DFT results

| Formula | Symmetry | Case | Method | Remark | Result | observed |
|---|---|---|---|---|---|---|
| AgCu₅Pt₂ | P4/mmm | - | HSE06 | doubtful: it includes the strain energy of another functional's geometry | formation energy -0.1 eV per atom | - |
| AlIn₃N₂Sb₂ | Pm | - | HSE06 | - | volume 21 Å³ per atom | - |
| Cu₃Mg₂Nb | P4/mmm | - | AM05 | - | formation energy 0.0 eV per atom | - |
| CuIn3Sb2Te2 | P-4m2 | - | SOGGA | - | theoretical band gap 0.0 eV | - |
| epsilon-indium monoselenide | - | [1-100], [0001] shear strain component = +3.38% | rVV10 | without LO-TO splitting | highest zone-center phonon 211 cm⁻¹ | unstrained InSe (P-6m2): highest zone-centre phonon = 226 cm⁻¹ (Raman scattering) |
| IrNbW₂ | P4₂/mmc | fixed Ta₂NbIr cell | r²SCAN | - | density of states within about 0.2 eV of the Fermi level 1.150 states/eV per atom | - |
| KNa2VO4 | I-42m | at 5 GPa | DD-PBE0 | - | theoretical band gap 7.6 eV | - |
| tantalum digermanide | Fddd | - | HSEsol | - | density of states within about 0.2 eV of the Fermi level 0.239 states/eV per atom | - |
| GeMoSi₅Ti₂ | C2 | - | HSE06 | - | formation energy -0.5 eV per atom | - |
| PbFCl-type BrFSr | - | - | PET-OMAD-S (machine-learned potential) | - | volume 21 Å³ per atom | - |
| InPt₂Zn | Pmm2 | fixed MgPt₂In cell | HSE06 | - | lowest optical phonon at the zone centre (negative if imaginary) 25.10 cm⁻¹ | - |
| AlRhW₂ | I4/mmm | - | HSE06 | - | formation energy -0.2 eV per atom | - |
| InSiSrZn₂ | I4mm | - | HSE12s | - | theoretical band gap 0.0 eV | - |
| Ca₃Se₄Sn | Pm-3m | - | BEEF-vdW | - | volume 28 Å³ per atom | - |
| SrCa2As2 | P-3m1 | - | LDA | - | theoretical smallest direct gap 1.570 eV | - |
| BaZnGaSi2 | I-4m2 | - | HSE06 | - | theoretical band gap 0.0 eV | - |
| HfMo₃V₂ | Cmmm | - | LDA | - | theoretical band gap 0.0 eV | - |
| InIr₅ | P-62m | - | PBEsol | - | elastic constant C33 515.0 GPa; elastic constant C44 105.6 GPa; Drude plasma energy (mean over directions) 3.781 eV; Drude plasma energy (in the basal plane) 3.533 eV; Drude plasma energy (along c) 4.235 eV; resistivity times mean free path, ρλ (mean over directions) 11.99 10⁻¹⁶ Ω m² | - |
| CdMg₂Te₄Zn | Pmm2 | - | r²SCAN | - | theoretical smallest direct gap 2.025 eV | - |
| Cs₂O₂S₂W | C2/c | biaxially strained by -1.5% in the (001) plane | DD-RSH-CAM+SOC | - | theoretical smallest direct gap 5.178 eV | - |
| Co₆PbSn₂Zn₃ | Immm | - | r²SCAN | - | magnetic moment 0.3 μB per atom | - |
| CsAlTe2 | C2/c | - | PET-OMat-S (machine-learned potential) | - | elastic Debye temperature 98.78 K | - |
| S₂Se₂VW | P3m1 | - | LDA | - | magnetic moment 0.1 μB per atom | - |
| Cd6STe5 | C222 | - | Stillinger-Weber (force field) | - | lowest optical phonon at the zone centre (negative if imaginary) 64.05 cm⁻¹ | - |
| GeSc₂Se | R-3m | - | r²SCAN | - | density of states within about 0.2 eV of the Fermi level 0.158 states/eV per atom; mean Fermi velocity 5.578 10⁵ m/s | - |
| AlGa₃O₈Si | Cm | - | PBEsol | - | formation energy -2.3 eV per atom | - |
| Y2RuNi3 | R-3m | - | PET-OMat-S (machine-learned potential) | - | volume 16 Å³ per atom | - |
| ClFRb | I4/mmm | - | PBEsol | - | bulk modulus 22 GPa | - |
| AuCaSb | P6₃mc | +2.4% [1-100] uniaxial strain | r²SCAN | - | volume 25 Å³ per atom | unstrained AuCaSb (P63/mmc): volume = 23.85 Å³/atom (diffraction) |
| TiNb5 | P-6m2 | - | PBEsol | - | formation energy 0.2 eV per atom | - |
| Al₃As₅In₃Sb | Cm | - | PBEsol | - | electron effective mass 0.04 electron masses | - |
| L21 AlCo₂Mn | - | (111) biaxial strain, ε_∥ = +2.4%, ε_⊥ = 0 | r2SCAN+rVV10 | - | magnetic moment 1.1 μB per atom | unstrained AlCo2Mn (Fm-3m): saturation moment per atom = 0.99 μB (polycrystal, 5 K, SQUID magnetometry) |